According to PET-OMAD-S (machine-learned potential), HgNaP (P63mc, no. 186) has a bulk modulus of 32 GPa. According to rVV10, GeSc4Te7 (P-3m1, no. 164) has a bulk modulus of 33 GPa. At the LDA level, MnZn3 (Pm-3m, no. 221) (remark: not the ground state) shows a bulk modulus of 120 GPa. According to EAM (force field), Co9MoTa2 (R-3m, no. 166) has a bulk modulus of 199 GPa. According to MACE-MPA-0 (machine-learned potential), ordered Cd3As1.5P0.5 (R-3m, no. 166) has a bulk modulus of 49 GPa. According to MACE-MPA-0+D3(BJ) (machine-learned potential), In2Ga2SSe3 (P3m1) has a bulk modulus of 22 GPa. According to PET-MAD-S 1.6 (machine-learned potential), ordered Si0.5Ge0.5 (P-3m1, no. 164) has a bulk modulus of 77 GPa. When PbSe (rock salt, Fm-3m) is measured, the bulk modulus is 47.9 GPa (298 K, high-pressure neutron powder diffraction). According to r2SCAN, PbSe (Fm-3m) (on the lattice of PbS) has a bulk modulus of 79 GPa.